Simulation summary

Th2Cu [I4/mcm, tetragonal] was studied in DFT (PBE), where its volume equals 25.6 Å³/atom. In the lab, it shows a volume of 26.00 Å³/atom (diffraction). Ag2HgSiSe4 [Pc, monoclinic] was studied in r2SCAN+rVV10, where its hole mass in the heaviest direction equals 2.02 mₑ, its holes' distance to the next band at their edge equals 0.11 eV, its electrons' least distance to the next band, among the states near their edge equals 1.07 eV and its holes' least distance to the next band, among the states near their edge equals 0.02 eV. K2Ag2SnTe4 [Fmm2, orthorhombic] was studied in r2SCAN+rVV10, where its net moment equals 0.00 μB/atom. Within r2SCAN meta-GGA, BaPt6B4 [P-3m1] is found to have a computed band gap of 0.00 eV. ZrNbAs [I4/mmm] was studied in PBEsol with the coupling to phonons, where its Sommerfeld coefficient γ equals 5.43 mJ/(mol K²). Within r2SCAN+D4, claudetite (As2O3) [P21/c] is found to have a density of 4.23 g/cm³ and an energy above competing phases of -124 meV/atom. Measurements on As2O3 (P21/c) find a density of 4020 kg/m³ (monoclinic (claudetite II)). Within r2SCAN+rVV10, CuTaO3 [R-3c, rhombohedral] is found to have a volume of 10.9 Å³/atom. AgNbBr3Cl3 [C2, monoclinic] was studied in r2SCAN, static, by perturbation theory, where its powder-averaged static d equals 6.90 pm/V and its largest static d for like polarisations equals 16.14 pm/V. Li4(OH)2Se [C2/m] was studied in r2SCAN+D4, where its energy of formation equals -1.51 eV/atom. Within r2SCAN+rVV10, Rb3Au3P2 [R-3m, rhombohedral] is found to have a static permittivity of 11.4. SbAsO3 [Pbca, orthorhombic] was studied in HSE06+D3, where its computed band gap equals 3.45 eV. LuIr2BeB [Cmcm] was studied in r2SCAN meta-GGA, where its net moment equals 0.00 μB/atom. Li5MgAlSi [R3m, rhombohedral] was studied in r2SCAN meta-GGA, where its energy of formation equals -0.17 eV/atom. Within r2SCAN meta-GGA, Sr3CaSb2O [Immm, orthorhombic] (remark: without LO-TO splitting) is found to have a top optical phonon of 342 cm-1. PdPt2In6 [P-3m1, trigonal] was studied in r2SCAN, for the best-conducting or the mean polarisation (remark: above a zero of ε1 at 2.61 eV that is too damped to count), where its energy of the lowest plasmon for the best-conducting or the mean polarisation equals 12.77 eV. Within r2SCAN+rVV10, Ca2Sn3Te5 [I4/mmm] is found to have an energy of formation of -0.93 eV/atom. Within r2SCAN+rVV10, Sc3ReC4 [Immm, orthorhombic] is found to have a highest plasma frequency of 3.62 eV and a ratio of the highest to the middle plasma frequency of 1.7. Within r2SCAN meta-GGA, UOI4 [I4/m, tetragonal] is found to have a complexity factor with 10²⁰ electrons per cm³ at 600 K of 0.2, a complexity factor with 10²⁰ holes per cm³ at 600 K of 0.8 and a ratio of the best axis's power factor to that of a mix of grains, with holes of 2.73. Within r2SCAN+rVV10, Li4SrBi2Te [P4/mmm, tetragonal] is found to have a volume of 25.5 Å³/atom. Within r2SCAN meta-GGA, CaPb [P4/mmm] is found to have a volume of 29.4 Å³/atom. Within r2SCAN+rVV10, Al2TeO6 [P-31m] is found to have an energy of formation of -2.37 eV/atom. Sr3AlHO4 [I4/mcm, tetragonal] was studied in r2SCAN meta-GGA, where its density equals 4.65 g/cm³, its energy above competing phases equals -24 meV/atom and its cohesive energy equals 5.28 eV/atom. La3YI2O12Cl2 [P21212, orthorhombic] was studied in r2SCAN meta-GGA, where its volume equals 15.7 Å³/atom. Within r2SCAN meta-GGA, rhombohedral AgBiSe2 [R-3m] is found to have a volume of 24.9 Å³/atom. Measurements on AgBiSe2 (R-3m) find a volume of 24.77 Å³/atom (diffraction).